Computed values

Within GGA-PBEsol, In4Sb3Se (space group Cmmm) is found to have a volume per atom of 27 Å3/atom.

Within MACE-MPA-0 (machine-learned potential), Al2Cu3CoHf2 (space group P3m1, trigonal) (-1.6% strain applied along the [11-20] axis) is found to have a volume per atom of 15 Å3/atom.

Within SevenNet-l3i5 (machine-learned potential), BiHfBa2O6 (space group C2/m, monoclinic) is found to have a volume per atom of 16 Å3/atom.

GaY3O6 (space group Cmc21, orthorhombic) (+1.6% strain applied along the [100] axis) was studied in HSE, where its volume per atom equals 13 Å3/atom.

Within vdW-DF2, bcc Sn (P = 3 GPa) is found to have a volume per atom of 31 Å3/atom. In experiments on Sn (I41/amd) at ambient pressure, the volume is 27.06 Å³/atom (298 K, diffraction).

Cu3Ti2Ta2 (space group P3m1, trigonal) was studied in HISS, where its volume per atom equals 15 Å3/atom.

Sn3Ni3Ag (space group Cm, monoclinic) was studied in PET-OMat-S (machine-learned potential), where its volume per atom equals 18 Å3/atom.

Within r²SCAN, CuAg2NiO4 (space group P2/m, monoclinic) is found to have a volume per atom of 11 Å3/atom.

Re2NiO8 (space group P-3, trigonal) (all spins aligned parallel) was studied in r2SCAN+rVV10, where its volume per atom equals 15 Å3/atom.

RePd5Ge (space group P4/mmm) was studied in PET-OMat-S (machine-learned potential), where its volume per atom equals 16 Å3/atom.

Ga5H9 (space group I4mm, tetragonal) (P = 1 GPa) was studied in PET-MAD-S 1.6+D3(BJ) (machine-learned potential), where its volume per atom equals 15 Å3/atom.

Ga2Ir4Mg4SiGe (space group I4mm, tetragonal) was studied in r²SCAN, where its volume per atom equals 17 Å3/atom.

PtPdTa6 (space group Pm-3, cubic) was studied in revTPSS, where its volume per atom equals 17 Å3/atom.

RuW2Ta (space group Fm-3m, cubic) was studied in r²SCAN, where its volume per atom equals 16 Å3/atom.

Within r²SCAN, CuAu3 (space group I4/mmm, tetragonal) is found to have a volume per atom of 16 Å3/atom. As measured, CuAu3 (Pm-3m) has a volume of 15.58 Å³/atom (diffraction).

Within r²SCAN, Sc3Cu3SiSe8 (space group P-4, tetragonal) is found to have a volume per atom of 25 Å3/atom.

Within r²SCAN, GaHg2CuS4 (space group C2, monoclinic) is found to have a volume per atom of 22 Å3/atom.

Mn4LaCaGe4 (space group P4/mmm, tetragonal) was studied in HSE03 (remark: doubtful), where its volume per atom equals 21 Å3/atom.

Within r2SCAN+SOC, MoZrSi2C4 (space group P3m1, trigonal) is found to have a volume per atom of 12 Å3/atom.

Al4Mg4Cr3 (space group Cm, monoclinic) was studied in r²SCAN, where its volume per atom equals 17 Å3/atom.

Within TM, NaLiTa2S4 (space group P-3m1) is found to have a volume per atom of 16 Å3/atom.

Within MACE-MPA-0 (machine-learned potential), Zn5Hg3S6Se2 (space group P3m1, trigonal) ((0001)-plane biaxial strain: +1.6%) is found to have a volume per atom of 24 Å3/atom.

Within DFT-LDA, NbSe2 (space group Fmm2, orthorhombic) is found to have a volume per atom of 21 Å3/atom. In experiments on NbSe2 (P-6m2), the volume is 22.24 Å³/atom (diffraction).

MgZn3STe3 (space group Amm2) (-2% uniaxial strain along [100]) was studied in PET-OMat-S (machine-learned potential), where its volume per atom equals 28 Å3/atom.